Cd4HgTe6Zn in P3m1 (+1% uniaxial strain along [0001]) was studied in GLLB-SC, where its computed band gap equals 0.7 eV.
Within GGA-PBEsol, Y2S3 in Fddd is found to have an average volume per atom of 25 Å^3/atom. Experimentally, Y2S3 (P21/m) has a volume of 23.57 Å³/atom (293 K, diffraction).
Cu4NiU in F-43m was studied in GGA-PBEsol, where its formation enthalpy equals 0.1 eV atom⁻¹.
Cr2S4Zr in C2/m (spins alternating (100) planes) was studied in GGA-PBEsol, where its net spin moment equals 0.0 μB/atom.
Mn2Fe3Pt2Ni in Pmm2 (at 6 GPa) was studied in HSE (remark: not the ground state; doubtful: it relaxed to a cell whose proportions differ from the given one's by over 8%), where its net spin moment equals 2.5 μB/atom.
Within r2SCAN+D3(BJ)-ATM, AgAuK2Te2 in P-6m2 is found to have an average volume per atom of 31 Å^3/atom.
Within GGA-PBEsol, Ag8Ta in I4/mmm is found to have a formation enthalpy of 0.2 eV atom⁻¹.
Within WC, B4CrMoNb4 in P4/m (on the lattice of Nb4CrCuB4) is found to have an average DOS within approximately ±0.2 eV of the Fermi level of 0.337 states/eV per atom.
BaCoF6 in R-3m was studied in r²SCAN, where its formation enthalpy equals -2.8 eV atom⁻¹.
Within rev-vdW-DF2, AsITe in P21/m (+2.4% biaxial strain in the (100) plane) is found to have an average volume per atom of 33 Å^3/atom.
Within HSE12s, B2 BiLa is found to have an average DOS within approximately ±0.2 eV of the Fermi level of 0.610 states/eV per atom and an average Fermi velocity of 3.933 10⁵ m/s.
Within r²SCAN, ordered Y2Si0.5Ge0.5Te in Imma (Imma order with 62% unlike pairs) is found to have a computed band gap of 0.0 eV.
Nb10Pb7 in P-31m was studied in GGA-PBEsol, where its average DOS within approximately ±0.4 eV of the Fermi level equals 0.655 states/eV per atom.
Within r2SCAN+rVV10, Cu7Fe in Fm-3m (remark: not the ground state) is found to have a formation enthalpy of 0.1 eV atom⁻¹.
C10H14MgN4O8 in P-1 was studied in r2SCAN+D3(BJ), where its average volume per atom equals 9 Å^3/atom. In experiments on it, the volume is 9.69 Å³/atom (293 K, diffraction).
Co2GeRe in Fm-3m was studied in SCAN, where its net spin moment equals 1.2 μB/atom.
ordered Mg0.5Zn0.5Se in P-6m2 (+3% uniaxial strain along [0001]) was studied in PBEsol+D3(BJ), where its average volume per atom equals 23 Å^3/atom.
PdO2F2 in P-1 (+1.6% biaxial strain in the (100) plane) was studied in rev-vdW-DF2, where its average volume per atom equals 13 Å^3/atom.
CuZr in Cm was studied in r²SCAN, where its average volume per atom equals 17 Å^3/atom.
GaVZn in P63/mmc (at 3 GPa) was studied in PBEsol+SOC, where its net spin moment equals 0.3 μB/atom.
I6InMnSnTl in R3 was studied in DFT-LDA, where its hole effective mass m_h* harmonically averaged over directions equals 0.424 m0 and its highest spin magnetic moment among all atomic sites equals 4.381 μ_B.
Fe3Mn2Pt5 in P4/mmm was studied in GGA-PBEsol (remark: not the ground state), where its formation enthalpy equals -0.2 eV atom⁻¹.
MgNi7 in Fm-3m (-1% biaxial strain in the (001) plane) was studied in GGA-PBEsol, where its ρ_calc equals 8.358 g/cc, its average distance from each atom to its closest neighbor equals 2.463 Å, its shortest center-to-vertex distance in the Ni coordination polyhedron equals 2.463 Å, its longest Ni–neighbour distance in the first coordination sphere equals 2.491 Å and its strain perpendicular to the (001) plane equals 1.213 %.
Within DD-RSH-CAM, BiN3W in R3c is found to have a computed band gap of 1.7 eV.
CdHg2Se6Zn3 in Pmm2 was studied in HSE, where its computed smallest direct gap equals 1.162 eV and its median energy of optical excitations equals 5.834 eV.
Cu4Ti3 in I4/mmm was studied in rMS-RPBEl, where its net spin moment equals 0.1 μB/atom.
Cd2GeSe4 in I-42m was studied in HSE, where its average volume per atom equals 29 Å^3/atom.
Within PET-OMat-S (machine-learned potential), SbAlF6 in R-3 is found to have an average volume per atom of 15 Å^3/atom.
CdCsLiSe2 in P2/m was studied in PET-MAD-S 1.6 (machine-learned potential), where its average volume per atom equals 29 Å^3/atom.
SSe3SnTi in Pm was studied in optB86b-vdW, where its average volume per atom equals 24 Å^3/atom.
Within GGA-PBEsol, CuGaTi2O6 in R3 (-3.6% biaxial strain in the (10-10) plane, other dimensions held) (remark: doubtful) is found to have a hole effective mass m_h* harmonically averaged over directions of 3.569 m0.
Cl in Cmce (at 3 GPa) was studied in GW (G₀W₀@HSE06), where its computed smallest direct gap equals 6.135 eV.